Computed values

crystal  symmetry  case  theory  theoretical smallest direct gap [eV]  measured
AlGa₃N₄  R3m  -  DFT-HSE06  3.441  AlGa3N4 (alloy, P63mc): band gap = 3.95 eV (film, 106 nm, 300 K, spectroscopic ellipsometry)
InSr₂NaI₂Br₄  P1  -  DD-r2SCANH  5.333  -
Zn₄S₂SeTe  I-42m  -  vdW-DF3-opt2  1.137  -
Tl₃Sr₂BaS₃Cl₃  Cm  under biaxial strain of +2% in the (001) plane  AM05  2.528  -